[r2SCAN+D4] Y4N3 (space group R-3m), (01-15) surface: surface energy = 1.4 J/m²
[r2SCAN+rVV10] La2ZnO4 (space group Cmce): net moment = 0.0 μB per atom
[r2SCAN+U] triclinic sodium manganese hafnium oxide Na32Mn7HfO32 (space group P1) (remark: the magnetic order is undecided): net moment = 0.3 μB per atom
[HSE] orthorhombic praseodymium magnesium germanide Pr4Mg5Ge6 (space group Cmc21) (remark: 4f levels left out): calculated band gap = 0.0 eV
[r²SCAN] orthorhombic intermetallic V3CrIr4 (space group Cmmm): largest atomic moment = 2.23 μB, magnetisation = 0.02 T, size of the spin polarisation at Fermi level = 12 %
[r²SCAN] rocksalt MgS (space group Fm-3m): binding energy of a hydrogen-like donor = 29.4 meV, orbital radius of a hydrogen-like donor = 16.6 Å, static permittivity that screens a point charge = 14.5
[r²SCAN] monoclinic intermetallic La3Pt4Zn7 (space group C2/m): bulk modulus = 98 GPa
[r2SCAN+rVV10] hexagonal intermetallic Zr3Ti2Ga3 (space group P63/mcm), (11-20) facet: surface energy = 2.3 J/m²
[r2SCAN+U] tetragonal GeNiO6Te (space group P42nm): net moment = 0.0 μB per atom
[r2SCAN, against HSE06's band edges] Mg2ZnS3 (space group Cc), Cu on Zn's site: defect's donor level, below the conduction-band bottom = 3.59 eV, defect's acceptor level, above the valence-band top = 1.73 eV, defect's deepest level, from the nearer band edge = 1.73 eV
[r2SCAN+rVV10] SrCa4O5 (space group C2/m): density = 3.80 g/cm³, energy above competing phases = 20 meV/atom, cohesive energy = 5.72 eV/atom
[GGA-PBEsol] orthorhombic zirconium vanadium phosphide ZrVP (space group Pnma): volume = 15 Å³ per atom [measured: volume 15.39 Å³/atom (diffraction)]
[r²SCAN] orthorhombic magnesium boride MgB7 (space group Imma), (0 1 1) facet: surface energy = 2.8 J/m²
[r²SCAN] Nb2C (space group P-3m1), dilute Se solute: heat of solution of Se on C's site = 1.32 eV, heat of solution of Se on C's site at saturation = 3.18 eV, change of volume by one atom of Se on C's site = 12.4 Å³
[r²SCAN] orthorhombic intermetallic Sc2Fe3Ga4 (space group Cmc21): net moment = 0.0 μB per atom
[the study of adsorption in HSE06 (starting from r2SCAN's structures)] spiroffite-type Co2O8Te3, (1 1 1) facet: adsorption energy of H2O by HSE06 = -0.75 eV, adsorption energy of NH3 by HSE06 = -0.84 eV, adsorption energy of H2O less that of NH3 by HSE06 = 0.09 eV
[GGA-PBEsol] Sc4TeS2 (space group Cmcm), (130) surface: surface energy = 0.8 J/m²
[r2SCAN+U] triclinic manganese iron oxide Mn5Fe4O12 (space group P-1): net moment = 0.1 μB per atom
[GGA-PBEsol] tetragonal hafnium tantalum nitride Hf4TaN4 (space group I4/m): shear modulus = 155 GPa, Young's modulus = 389 GPa
[HSE06 with spin-orbit coupling where it matters, at 300 K] tetragonal GeIn2N4Zn (space group I-42m): density-of-states mass of the electrons in HSE06 = 0.14 mₑ
[r²SCAN] LaCo4B (space group P6/mmm), (10-12) surface: surface energy = 1.8 J/m²
[HSE] rocksalt CaTe: calculated band gap = 2.3 eV [measured: optical gap 4.1 eV]
[r²SCAN] cubic tantalum mercury nitride Ta3Hg2N (space group P4132): calculated band gap = 0.0 eV
[an optimally tuned hybrid (PBE-based, with a spin-orbit correction)] wolframite-type NbO4Sc: calculated excess of the least direct gap over the band gap, by the optimally tuned hybrid = 0.04 eV